Simulation summary

## copper chromium oxide CuCrO4 (Cmcm)
PBEsol results
lattice parameter along the a axis: 5.462 angstrom
b: 8.095 angstrom
c lattice constant: 6.241 angstrom
theoretical density: 4.321 g cm⁻³
mean distance to the closest neighbouring atom: 1.704 angstrom
average distance between Cu and its 6 nearest neighbours: 2.024 angstrom
measured: a = 5.439, b = 8.972, c = 5.89 Å (CrVO4 structure type, orthorhombic, 300 K, Cmcm setting, x-ray powder diffraction, on the paper's own axes)

## scandium indium nitride ScInN2 (P3m1)
AM05 results
theoretical widest band gap in the vicinity of the Fermi level: 0.870 eV
theoretical HOMO-LUMO energy gap ΔE_HL: 0.870 eV

## AgCaMoO6Sr (Cm)
r2SCAN results
theoretical band-gap energy: 0.00 eV

## Sr3Al2Hf3O12 (R3), neutral O vacancy (site 3 of 4), 40-atom cell
DD-RSH-CAM results
theoretical widest band gap in the vicinity of the Fermi level: 3.890 eV
theoretical HOMO-LUMO energy gap ΔE_HL: 3.502 eV

## Ba2O6PrSb (R-3)
HSE12s results
total magnetic moment per atom: 0.20 μ_B/atom

## Ag4As3Ba2Sb (C222), Pb at the As position (Pb(As)) (5-fold site), 1 of 9 replaced
r2SCAN results
density of states within about 0.4 eV of the Fermi energy: 0.332 states/eV per atom

## SbTeBr (P3m1), sheet, 3 layers
LDA results
remark: doubtful: the gap is so narrow that the bands may be crossed or inverted
theoretical minimum direct band gap: 0.295 eV

## hafnium titanium carbide Hf3Ti2C5 (Immm), neutral Hf vacancy (V(Hf)) (site 2 of 2), 30-atom supercell, referenced to the pure elements
r2SCAN+SOC results
remark: doubtful: it includes the strain energy of another functional's geometry
defect formation energy: 9.85 eV

## Hf5In3 (P4/mmm), (110) surface, 8.7 Å film
r2SCAN results
density of states within about 0.2 eV of the Fermi energy: 1.036 states/eV per atom

## rubidium barium tantalum oxide RbBa2TaO5 (Immm), (100) face, film thickness 4.0 Å
HSE06 results
theoretical band-gap energy: 3.33 eV

## Ba3Sc2Cu2O5S2 (I4/mmm)
HSE06 results
theoretical widest band gap in the vicinity of the Fermi level: 2.979 eV
theoretical HOMO-LUMO energy gap ΔE_HL: 2.979 eV
measured: band gap 3.27 eV (powder, diffuse reflectance)

## Y2C3N6 (C2/m)
OFR2 results
remark: doubtful: it includes the strain energy of another functional's geometry
formation enthalpy: -0.90 eV atom⁻¹

## Mg6MnGa2 intermetallic (P-62m), (10-10) face, film thickness 13.9 Å
LDA results
remark: not the ground state
theoretical band-gap energy: 0.00 eV

## NbPd14Zn (P4/mmm), In substituting for Pd (site 1 of 5), 1 in 28
HSE06 results
density of states within about 0.4 eV of the Fermi energy: 0.602 states/eV per atom

## Cd4Au4InSn3 (P-43m)
MS-PBEl results
density of states within about 0.4 eV of the Fermi energy: 0.337 states/eV per atom

## Y3RhGa3Sn2 (P-62m), (10-10) surface, 12.4 Å film
LDA results
density of states within about 0.2 eV of the Fermi energy: 0.489 states/eV per atom

## wollastonite-type CaGeO3, Sr at the Ca position (Sr(Ca)) (site 3 of 3), 1 of 6 replaced
r2SCAN0 results
theoretical widest band gap in the vicinity of the Fermi level: 6.632 eV
theoretical HOMO-LUMO energy gap ΔE_HL: 6.632 eV

## palladium gold telluride Pd2AuTe6 (P-31m), (11-20) face, film thickness 14.2 Å
HSE06 results
remark: doubtful: it includes the strain energy of another functional's geometry
E_surf: 0.12 J m-2

## Ca2Hf3O8 (C2/m), (100) surface, 10.5 Å film
PBEsol results
remark: doubtful: two programs disagree under PBEsol
theoretical minimum direct band gap: 3.533 eV

## FeCoNiGa intermetallic (I-4m2)
SCAN+rVV10 results
density of states within about 0.4 eV of the Fermi energy: 0.491 states/eV per atom
degree of spin polarisation around E_F: -23.21 %
largest atomic spin magnetic moment: 2.936 Bohr magnetons

## Ti3HfCN3 (Pm-3m), neutral N-on-C antisite, 32-atom cell
PBEsol results
density of states within about 0.4 eV of the Fermi energy: 0.380 states/eV per atom

## HfTi4S4Se6 (P3m1)
LDA results
density of states within about 0.4 eV of the Fermi energy: 0.367 states/eV per atom

## WMoSeTe3 (Pmn21), sheet, 1 layer
SCAN results
remark: doubtful
electron affinity (EA): 3.94 eV

## Fe3Co3Ni intermetallic (I4mm), (110) face, film thickness 3.5 Å
r2SCAN results
theoretical band-gap energy: 0.00 eV

## V2Ni3 (Cmcm), (001) surface, 8.2 Å film
PBEsol results
density of states within about 0.2 eV of the Fermi energy: 1.376 states/eV per atom
degree of spin polarisation around E_F: -0.97 %
largest atomic spin magnetic moment: 0.069 Bohr magnetons

## Ti3MnRh2 intermetallic (P4/mmm), W at the Ti position (W(Ti)) (14-fold site), 1 of 12 replaced
PBEsol results
density of states within about 0.4 eV of the Fermi energy: 0.835 states/eV per atom

## rhenium chromium oxide ReCr2O6 (P42/mnm), (100) face, film thickness 6.7 Å
r2SCAN+rVV10 results
largest atomic spin magnetic moment: 2.522 Bohr magnetons

## cesium silver lead chloride Cs2AgPbCl6 (I4/m), neutral Pb vacancy (V(Pb)), 40-atom supercell, referenced to the pure elements
r2SCAN+rVV10 results
remark: doubtful
defect formation energy: 3.98 eV

## Ac4CuAg3O4SeS3 (Cm)
HSE06 results
formation enthalpy: -2.15 eV atom⁻¹

## vanadium selenide VSe5, Nb at the vanadium position (Nb(V)) in a sheet, 1 of 6 replaced
r2SCAN results
remark: doubtful
WF: 4.62 eV

## Ta2PtPd4 (C2/m)
PBEsol results
density of states within about 0.2 eV of the Fermi energy: 0.528 states/eV per atom

## MoPd6Al intermetallic (P4/mmm), neutral Al vacancy (V(Al)), 32-atom supercell, referenced to the pure elements
OFR2 results
remark: doubtful: it includes the strain energy of another functional's geometry
defect formation energy: 2.64 eV